Formula & Space group & Case & Functional & Remark & Result & measured \\
\hline
GaAl3N2Bi2 & Cmm2, orthorhombic & lattice parameters set to GaAl3N2Sb2 values & r²SCAN & - & density of states within about 0.2 eV of the Fermi level 0.215 states/eV per atom & - \\
CdGa3Ba & I4mm, tetragonal & - & PET-OMAD-S (machine-learned potential) & - & lowest optical phonon at the zone centre (negative if imaginary) 45.56 cm⁻¹ & - \\
BiLi2CsBr6 & R-3, rhombohedral & +1% isotropic strain within the (10-10) plane & r²SCAN & - & static permittivity 9.6 & - \\
AlBP2 & P3m1, trigonal & +2% [11-20] uniaxial strain, lateral dimensions fixed & TASK & - & theoretical band gap 1.03 eV & - \\
AlAg & Pnma, orthorhombic & - & r²SCAN & - & density of states within about 0.2 eV of the Fermi level 0.250 states/eV per atom & - \\
ordered Hf0.5Ti0.5Mo & P4/mmm, tetragonal & - & HSE & - & theoretical band gap 0.00 eV & - \\
LiAuF6 & R-3, rhombohedral & - & HSE & - & theoretical smallest direct gap 4.238 eV & - \\
beta-MoGe2 & I4/mmm & - & r2SCAN+SOC & - & volume 15.0 Å³/atom & MoGe2 (Pnma): volume 15.65 Å³/atom (diffraction) \\
CdSiSb2 & I-42d & - & GGA-PBEsol & doubtful: the gap is so narrow that the bands may be inverted & mean electron mass 0.02 m_e & - \\
In2MnSnS4 & I-42m & - & LDA & doubtful: it includes the strain energy of another functional's geometry & energy of formation -0.38 eV/atom & - \\
RuTiSr2O6 & I4/m, tetragonal & at 5 gigapascals & r²SCAN & - & net moment 0.20 μB/atom & - \\
ZnGaScO4 & R3m, rhombohedral & -0.75% isotropic strain within the (0001) plane & GGA-PBEsol & - & theoretical smallest direct gap 2.347 eV & - \\
zinc blende CdS & F-43m, cubic & - & HSE & - & volume 25.5 Å³/atom & volume 24.81 Å³/atom (diffraction) \\
AlIn2AsSb2 & I-4m2, tetragonal & - & PET-OMat-S (machine-learned potential) & - & mean lattice thermal conductivity at 300 K 11.49 W/(m K); lattice thermal conductivity across the c axis at 300 K 12.70 W/(m K); mean lattice thermal conductivity at 300 K with a single isotope of each element 11.55 W/(m K) & - \\
MnRhCaSi2 & I-4m2, tetragonal & - & MACE-MPA-0 (machine-learned potential) & - & lowest optical phonon at the zone centre (negative if imaginary) 143.3 cm⁻¹ & - \\
Hg7S4Te3 & R3m, rhombohedral & - & PET-OMat-S (machine-learned potential) & - & shear modulus (Hill average) 14.02 GPa; Young's modulus (Hill average) 37.61 GPa; elastic constant C11 61.39 GPa; elastic constant C12 27.55 GPa; elastic constant C13 27.19 GPa; elastic constant C33 69.53 GPa & - \\